Simulation summary

| Compound | Space group | System | Functional | V/N [Å³/atom] | lab value |
|---|---|---|---|---|---|
| Al3P2As | I-4m2 | - | GFN1-xTB (tight binding) | 21 | - |
| Li | Fm-3m | - | LDA | 19 | volume = 21.35 Å³/atom (diffraction) |
| LaIrSi3 | I4mm | -1% biaxial strain in the (001) plane | PW91 | 18 | unstrained LaIrSi3 (I4mm): volume = 17.99 Å³/atom (diffraction) |
| α-MgH2 | - | - | PBE+D3(BJ) | 10 | volume = 10.27 Å³/atom (diffraction) |
| L12 TaIr3 | Pm-3m | - | r²SCAN | 15 | volume = 14.70 Å³/atom (diffraction) |
| diamond cubic Si | Fd-3m | at 3 GPa | PET-MAD-S 1.6 (machine-learned potential) | 20 | Si (Fd-3m) at ambient pressure: volume = 20.02 Å³/atom (298 K, diffraction) |
| L21 ScPd2Al | - | - | LDA | 15 | - |
| BN | Fmm2 | - | GFN1-xTB (tight binding) | 9 | BN (F-43m): volume = 5.91 Å³/atom (diffraction) |